Calculated properties

| Compound | Symmetry | System | Method | Remark | Result | experiment |
|---|---|---|---|---|---|---|
| MnP-type nickel monosilicide | - | - | RPBE | - | mean density of states in a window of roughly ±0.4 eV centred on EF 0.288 states/eV per atom | - |
| HfZrSe3Te | P21/m | - | PET-OMat-S (machine-learned potential) | doubtful: it includes the strain energy of another functional's geometry | E_form -1.20 eV atom⁻¹ | - |
| Al3P2As | Imm2 | (100) surface, 3.9 Å film | DFT (LDA) | - | IP 6.06 eV | - |
| Ni | Fm-3m | (111) surface, 18.0 Å film | DFT-PBEsol | doubtful | total magnetic moment per atom 0.61 μB/atom | - |
| SnBiSbTe4 | - | indium on the tin site in a sheet, 1 out of 4 | DFT-PBE | doubtful: the moment doesn't fit the electron count, so bands are partly filled on this k-mesh | total spin magnetic moment of the cell 0.742 μ_B; highest spin moment of any atom 0.083 μ_B | - |
| Y2GeSiO7 | Cm | N substituting for O (site 1 of 5), 1 in 21 | DFT-PBE | - | substitutional energy 5.05 eV | - |
| Th2CoN3 | Immm | (100) surface, 3.5 Å film | DFT (r2SCAN) | doubtful | total magnetic moment per atom 0.20 μB/atom | - |
| ordered CdS0.5Se0.5 | P4/mmm | chlorine on the sulfur site, 1 out of 8 | DFT (LDA) | doubtful: it includes the strain energy of another functional's geometry | substitutional energy -0.89 eV | - |
| zinc-blende GaP | F-43m | As substituting for P, 1 in 16 | PET-OMat-S (machine-learned potential) | - | substitutional energy 0.23 eV | - |
| PdSe2 | Pa-3 | Te substituting for Se, 1 in 16 | SevenNet-l3i5 (machine-learned potential) | - | substitutional energy -0.03 eV | - |
| GeSi2C2Sn | P3m1 | Ga substituting for Ge, 1 in 4 | DFT-PBE | - | a-axis lattice constant 3.504 Å; lattice parameter c 8.889 Å; average distance from the dopant site to its 3 nearest neighbors 2.314 Å; per-atom volume change ΔV/V0 -0.257 % | - |
| FeB-type titanium monosilicide | Pnma | (100) surface plane, 6.5 Å thick layer | DFT-PBEsol | - | nearest-neighbor distance averaged over all atoms 2.428 Å; distance between the top and bottom atomic planes of the slab 4.800 Å; shortest interatomic distance d_min 2.364 Å | - |
| ordered Sn0.5Si0.5O2 | P21212 | (010) surface plane, 4.9 Å thick layer | rigid-ion Morse (force field) | - | surface energy σ 1.88 J/m2 | - |
| ordered Bi2Se0.5S2.5 | Pm | - | vdW-DF-C09 | - | hole conductivity effective mass (directional harmonic mean) 0.202 m₀; Bi2Se3–Bi2S3 mixing energy (R-3m endmembers as reference) -3.494 meV per atom | - |
| NbCoTe2 | - | atomically thin sheet | DFT (r2SCAN) | - | workfunction 4.53 eV | - |
| white tin (tin) | - | - | DFT (LDA) | - | atomic volume 26.0 Å³ per atom | volume 27.06 Å³/atom (298 K, diffraction) |